DFT results

According to DFT (PBEsol), trigonal Ru3Ir2Co5 in P3m1 has an a of 2.634 Å, a c-axis lattice parameter of 20.35 Å, a volumetric mass density of 13.34 g/cm^3 and an average nearest-neighbor distance of 2.496 Å.

At the r2SCAN meta-GGA level, D019 MoIr3 shows an a of 5.512 Å, a c-axis lattice parameter of 4.395 Å, a volumetric mass density of 19.32 g/cm^3 and an average nearest-neighbor distance of 2.712 Å. In experiments on it, a = 5.487, c = 4.385 Å (polycrystal, X-ray powder diffraction).

At the DFT (PBEsol) level, tetragonal Ba2Cu2CoO2Se2 in I4/mmm shows an a of 3.930 Å, a c-axis lattice parameter of 20.42 Å, a volumetric mass density of 6.851 g/cm^3 and an average nearest-neighbor distance of 2.349 Å.

At the r2SCAN meta-GGA level, tetragonal WPd8 in I4/mmm shows an a of 8.274 Å, a c-axis lattice parameter of 3.926 Å, a volumetric mass density of 12.79 g/cm^3, an average nearest-neighbor distance of 2.695 Å, a smallest first-neighbour distance of tungsten of 2.710 Å and a maximum distance from W to its first-shell neighbors of 2.726 Å.

According to DFT (PBEsol), cubic NiFe in Pm-3m has an a of 2.808 Å, a volumetric mass density of 8.591 g/cm^3 and an average nearest-neighbor distance of 2.432 Å. As measured, NiFe (tetrataenite, P4/mmm) has a density of 8.28 g/cm³.

According to r2SCAN meta-GGA, orthorhombic La2RuFeSi4 in Amm2 has an a of 4.105 Å, a b-axis lattice constant of 4.245 Å, a c-axis lattice parameter of 17.10 Å, a volumetric mass density of 6.096 g/cm^3 and an average nearest-neighbor distance of 2.552 Å.

According to r2SCAN meta-GGA, rhombohedral Mo15Sn2Se19 in R-3c (under biaxial strain of -2% in the (0001) plane) has an a of 9.563 Å, a c-axis lattice parameter of 59.86 Å, a volumetric mass density of 6.677 g/cm^3, an average nearest-neighbor distance of 2.569 Å, a smallest first-neighbour distance of selenium of 2.523 Å and a maximum distance from Se to its first-shell neighbors of 2.796 Å.

At the r2SCAN meta-GGA level, Ta2Ir in I4/mmm shows an a of 2.889 Å, a c-axis lattice parameter of 12.11 Å, a volumetric mass density of 18.21 g/cm^3, an average nearest-neighbor distance of 2.786 Å, a smallest first-neighbour distance of iridium of 2.786 Å and a maximum distance from Ir to its first-shell neighbors of 2.889 Å.

At the HSE06 hybrid DFT level, monoclinic BaSrGeS4 in P21/m shows an a of 6.813 Å, a b-axis lattice constant of 6.791 Å, a c-axis lattice parameter of 8.556 Å, a volumetric mass density of 3.759 g/cm^3, an average nearest-neighbor distance of 2.456 Å and a cell angle beta (conventional cell) of 108.1 degrees.

According to r2SCAN meta-GGA, cubic HfMnRhCo in F-43m has an a of 6.194 Å, a volumetric mass density of 11.05 g/cm^3 and an average nearest-neighbor distance of 2.682 Å.

According to DFT (PBEsol), rhombohedral indium fluoride (InF3) in R-3c (under biaxial strain of -1.5% in the (0001) plane) (remark: doubtful) has an a of 5.265 Å and a c-axis lattice parameter of 14.71 Å. In the lab, unstrained InF3 (VF3 type, R-3c) shows a = 5.419, c = 14.43 Å.

At the r2SCAN meta-GGA level, tetragonal Ti4RuAu in P4/mmm shows an a of 3.042 Å, a c-axis lattice parameter of 10.45 Å, a volumetric mass density of 8.408 g/cm^3 and an average nearest-neighbor distance of 2.735 Å.

According to r2SCAN meta-GGA, orthorhombic YCu2BiO2Se2 in Cmm2 (at a pressure of 5 GPa) has an a of 5.451 Å, a b-axis lattice constant of 16.31 Å, a c-axis lattice parameter of 8.632 Å, a volumetric mass density of 7.983 g/cm^3, an average nearest-neighbor distance of 2.360 Å and a smallest first-neighbour distance of yttrium of 2.246 Å.

At the DFT (PBEsol) level, Ti2CrCoPt2Al2 in P-4m2 shows an a of 4.243 Å, a c-axis lattice parameter of 6.044 Å, a volumetric mass density of 9.932 g/cm^3 and an average nearest-neighbor distance of 2.594 Å.

According to DFT (PBEsol), Mn2FeGa in F-43m (remark: doubtful) has an a of 5.673 Å, a volumetric mass density of 8.566 g/cm^3 and an average nearest-neighbor distance of 2.456 Å.

At the r2SCAN meta-GGA level, cubic RuIr7 in Fm-3m shows an a of 7.688 Å, a volumetric mass density of 21.14 g/cm^3 and an average nearest-neighbor distance of 2.718 Å.

According to r²SCAN+rVV10, rock-salt germanium selenide (at a pressure of 2 GPa) has an a of 5.538 Å, a volumetric mass density of 5.929 g/cm^3, an average nearest-neighbor distance of 2.769 Å and a closest interatomic contact involving germanium of 2.769 Å. Experiment gives GeSe (high-temperature cubic B1, Fm-3m) at ambient pressure a = 5.73 Å. Experiment gives GeSe (orthorhombic, Pnma) at ambient pressure a density of 5.52 g/cm³.

According to r²SCAN+D3(BJ), triclinic C16H11ClO in P1 has an a of 3.826 Å, a b-axis lattice constant of 6.416 Å, a c-axis lattice parameter of 12.08 Å, a volumetric mass density of 1.472 g/cm^3, an average nearest-neighbor distance of 1.168 Å and a smallest first-neighbour distance of oxygen of 1.226 Å. In the lab, it shows a = 3.865, b = 6.523, c = 12.17 Å (single crystal, 100 K, single-crystal X-ray diffraction, on the paper's own axes).

At the r2SCAN meta-GGA level, rhombohedral Ca2Rh3Pt in R-3m shows an a of 5.312 Å, a c-axis lattice parameter of 13.17 Å, a volumetric mass density of 9.038 g/cm^3, an average nearest-neighbor distance of 2.813 Å, a smallest first-neighbour distance of platinum of 2.678 Å and a maximum distance from Pt to its first-shell neighbors of 2.678 Å.

At the r2SCAN meta-GGA level, monoclinic scandia (Sc2O3) in C2/m shows an a of 11.86 Å, a b-axis lattice constant of 3.161 Å, a c-axis lattice parameter of 6.777 Å, a volumetric mass density of 3.775 g/cm^3, an average nearest-neighbor distance of 2.039 Å and a cell angle beta (conventional cell) of 107.2 degrees. Experiment gives Sc2O3 (cubic, Ia-3) a density of 3.86 g/cm³ (293 K).

At the DFT (PBEsol) level, monoclinic SnGe5S3Te3 in Cm shows an a of 22.02 Å, a b-axis lattice constant of 4.017 Å, a c-axis lattice parameter of 6.727 Å, a volumetric mass density of 5.536 g/cm^3, an average nearest-neighbor distance of 2.581 Å and a cell angle beta (conventional cell) of 104.3 degrees.

According to r2SCAN meta-GGA, tetragonal V5Cr3 in P4/mmm has an a of 2.911 Å, a c-axis lattice parameter of 11.73 Å, a volumetric mass density of 6.860 g/cm^3 and an average nearest-neighbor distance of 2.492 Å.

At the DFT (PBEsol) level, monoclinic Ti3Se4 in C2/m (at a pressure of 6 GPa) shows an a of 13.08 Å, a b-axis lattice constant of 3.392 Å, a c-axis lattice parameter of 6.273 Å, a volumetric mass density of 6.190 g/cm^3, an average nearest-neighbor distance of 2.503 Å and a smallest first-neighbour distance of titanium of 2.488 Å.

At the DFT (PBEsol) level, HgO in I4/mmm shows an a of 3.429 Å and a volumetric mass density of 12.74 g/cm^3. In the lab, HgO (montroydite, orthorhombic, Pnma) shows a density of 11.22 g/cm³.